Calculated properties

1. Zn2MoO4(SeO3) [P21]: HSE06+D3 (remark: D3 may have made this false) computed minimum direct band gap 5.43 eV
2. orthorhombic MnSO$_{4}$ [Cmcm, #63]: vdW-DF2 local spin moment on Mn 4.15 Bohr magnetons; vs experimental value: ordered moment = 4.8 μB (for Mn, at 4.2 K, by neutron diffraction, on a polycrystal)
3. tetragonal Mo$_{2}$N: DFT-PBE local spin moment on Mo 0.00 Bohr magnetons
4. cubanite (CuFe$_{2}$S$_{3}$): B3LYP cell volume per atom 20.1 A^3/atom; vs experimental value: volume = 18.68 Å³/atom (diffraction)
5. chalcocyanite (CuSO$_{4}$): RPBE (remark: it relaxed far from the starting structure) optical permittivity ε$_{opt}$ 6.53
6. tetragonal Zr$_{2}$Ga [I4/mcm, #140]: B3LYP cell volume per atom 20.9 A^3/atom; vs experimental value: volume = 20.39 Å³/atom (diffraction)
7. PbFCl-type BiOBr: r2SCAN+D3 (remark: the highest of several in any direction) zone-centre longitudinal optic mode frequency 527 1/cm
8. monoclinic CeMoO$_{4}$Cl [Pc, #7]: PBE+D3 computed minimum direct band gap 0.10 eV
9. Na2WO4 [Fd-3m]: DFT-HSE06 a 9.148 angstrom; vs experimental value: a = 9.13 Å (298 K, time-of-flight neutron powder diffraction)
10. α-GaF$_{3}$: BLYP computed minimum direct band gap 4.45 eV; vs experimental value: band gap = 9.6 eV (rhombohedral)
11. B2 NiGa [Pm-3m]: DFT-PBE E$_{f}$ -0.35 eV/atom; vs experimental value: formation enthalpy = -89.7 kJ/mol (give or take 0.02, by high-temperature direct synthesis calorimetry)
12. orthorhombic MoI$_{2}$ [Cmce, #64]: revPBE (remark: it relaxed far from the starting structure) local spin moment on Mo 0.00 Bohr magnetons
13. PbVO2(SeO3)F [Pbca]: optB86b-vdW a 8.151 angstrom, b 12.955 angstrom, unit-cell parameter c 9.830 angstrom; vs experimental value: a = 8.147, b = 13.026, c = 9.812 Å (293 K, diffraction, on the paper's own axes)
14. orthorhombic Ba$_{3}$ThSe$_{7}$ [Imm2, #44], using the r2SCAN-rVV10 relaxed structure: r2SCAN with spin-orbit coupling computed energy band gap 1.16 eV
15. tetragonal CsPb$_{2}$Br$_{5}$, using the r2SCAN-rVV10 relaxed structure: DD-r2SCANH with spin-orbit coupling computed minimum direct band gap 4.27 eV
16. triclinic Tl$_{4}$Ta$_{2}$S$_{11}$ [P-1, #2]: rev-vdW-DF2 E$_{f}$ -0.61 eV/atom
17. Cr$_{2}$AlC MAX phase [P6$_{3}$/mmc, #194]: optB88-vdW local spin moment on Cr 0.58 Bohr magnetons, local spin moment on C 0.02 Bohr magnetons
18. K2Au2SnS4 [P-1]: DFT-r2SCAN cell volume per atom 27.6 A^3/atom; vs experimental value: volume = 26.85 Å³/atom (diffraction)
19. lacunar spinel GaV$_{4}$S$_{8}$ [F-43m, #216]: revPBE total magnetic moment per atom 0.38 μB per atom; vs experimental value: saturation moment per atom = 0.062 μB
20. rock-salt RbF [Fm-3m]: PBE+D3 (remark: without LO-TO splitting) highest optical phonon frequency at Γ 146 1/cm; vs experimental value: highest zone-centre phonon = 156 cm⁻¹ (far-infrared reflection)
21. NiNb2O6 [Pbcn]: DFT-PBEsol local spin moment on Ni 1.48 Bohr magnetons
22. monoclinic GeP [C2/m, #12]: DFT-PBEsol computed energy band gap 0.23 eV; vs experimental value: band gap = 0.9 eV
23. chalcopyrite CuInSe$_{2}$: B3LYP a 5.932 angstrom, unit-cell parameter c 11.913 angstrom; vs experimental value: a = 5.785, c = 11.56 Å (chalcopyrite, 298 K)
24. orthorhombic Ag$_{2}$WO$_{4}$ [Pnn2, #34]: PBE+U (remark: the highest polar mode's) long-wavelength transverse optical (TO) phonon frequency 854 1/cm
25. zinc-blende HgTe: HSEsol incompressibility 46 GPa; vs experimental value: bulk modulus = 42.3 GPa (zincblende)
26. red bronze KMo3O9 [C2/m]: r2SCAN+D3 cell volume per atom 13.3 A^3/atom; vs experimental value: volume = 13.59 Å³/atom (diffraction)
27. NaCl-type BaSe: revPBE+D3 C$_{33}$ 92.6 GPa, C$_{44}$ 14.0 GPa, C$_{66}$ 14.0 GPa
28. FeB-type LaSi [Pnma]: r2SCAN+D4 a 8.440 angstrom, b 4.013 angstrom, unit-cell parameter c 6.060 angstrom; vs experimental value: a = 8.392, b = 3.999, c = 6.062 Å (X-ray diffraction, on the paper's own axes)
29. rock-salt ZrC [Fm-3m, #225]: rVV10 longitudinal sound velocity 8.13 km s⁻¹, transverse acoustic velocity 4.94 km s⁻¹, characteristic Debye temperature Θ 686 K; vs experimental value: longitudinal speed of sound = 8.24 km/s (298 K), Debye temperature = 649 K (calorimetric, per gram-atom of alloy, low-temperature heat capacity)
30. Ca2Fe2O5 [Pnma]: DFT-r2SCAN computed energy band gap 1.27 eV
31. NaAl11O17 [P63/mmc]: HSE06+D3 computed energy band gap 6.60 eV; vs experimental value: band gap = 6.0 eV (β-alumina)
32. BiCu3O2(SeO3)2Cl [Pmmn]: HSEsol computed minimum direct band gap 3.28 eV